Task: estimate the r²SCAN result for F$_{5}$MnRb$_{2}$ (space group P4/mmm) (remark: not the ground state).
Answer: single-crystal elastic constant C44 11.72 GPa, maximum local spin moment 3.728 Bohr magnetons, ν$_{VRH}$ 0.278, polycrystalline P-wave velocity 3.440 km/s, polycrystalline shear wave velocity 1.909 km/s and Debye temperature Θ$_{D}$ from the average sound velocity 238.2 K
When F5MnRb2 (P4/mmm) is measured, the ordered moment is 3.3 μB (for Mn, give or take 0.1, by neutron diffraction, on a powder).

Q: What does vdW-DF-C09 give for a 2D slab of PSc$_{2}$Te$_{2}$ (space group R$\bar{3}$m) (2 monolayers) (remark: doubtful)?
A: The workfunction is 5.58 eV.

Task: estimate the BEEF-vdW result for a Si atom occupying a Sb lattice site (Si$_{Sb}$) in Ba$_{2}$Mg$_{4}$SbSn$_{3}$ (space group P$\bar{4}$m2) (sublattice concentration 1/4) (remark: doubtful: it includes the strain energy of another functional's geometry).
Answer: substitution energy E$_{sub}$ 0.99 eV

Task: estimate the vdW-DF-C09 result for the (11$\bar{2}$0) face of Co$_{3}$Ni$_{2}$Rh (space group P3m1) (t$_{film}$ = 5.1 Å).
Answer: density of electronic states g(E) within roughly 0.2 eV on either side of the Fermi level 1.562 states/eV per atom, electron spin polarization in an energy window around E$_{F}$ -58.77 % and maximum local spin moment 1.911 Bohr magnetons

Q: What does HSE06 give for a neutral O vacancy (2-fold site) in KLiSO4 (space group P63) (42-atom cell, from the pure elements) (remark: doubtful: it includes the strain energy of another functional's geometry)?
A: The ΔE$_{f}$ is 3.25 eV.

Q: What does HSE06 give for the (1 0 0) face of Hf$_{4}$N$_{4}$V (space group I4/m) (t$_{film}$ = 3.4 Å)?
A: The workfunction is 2.72 eV.

Q: What does PBEsol give for GeP$_{3}$SbSiZn$_{2}$ (space group P1)?
A: The B$_{0}$ is 77 GPa.

Q: What does LDA give for the (1 0 0) face of HgC$_{4}$N$_{2}$H$_{4}$Br$_{2}$ (space group C2/m) (t$_{film}$ = 6.0 Å) (remark: doubtful: it includes the strain energy of another functional's geometry)?
A: The surface energy γ is 0.11 J/m².